Calculated properties

rhodonite (MnO3Si) (space group No. 2) by r²SCAN+U => volume 11.7 Å³/atom; vs experiment: volume 11.50 Å³/atom (diffraction)
K2CuVSe2S2 (space group C2) by DFT-HSE06 => calculated band gap 1.89 eV
orthorhombic GdNi2O5 (space group No. 55) by r²SCAN+U => density 6.92 g/cm³
cubic InRh2Y (space group No. 225) by DFT-r2SCAN => bulk modulus 142 GPa
monoclinic H3PtSr (space group No. 15), (11-1) surface by r²SCAN+rVV10 => surface energy 0.60 J/m2
trigonal Cu2NaSb2Sr (space group No. 164) by r²SCAN+rVV10 => energy of formation -0.51 eV/atom
hexagonal HfNaS2 (space group No. 194) by DFT-r2SCAN => plasma frequency along a 1.56 eV, plasma frequency along b 1.56 eV, plasma frequency along c 0.99 eV
cubic Ca3GaN (space group No. 221), (111) surface by DFT-r2SCAN => work function 3.46 eV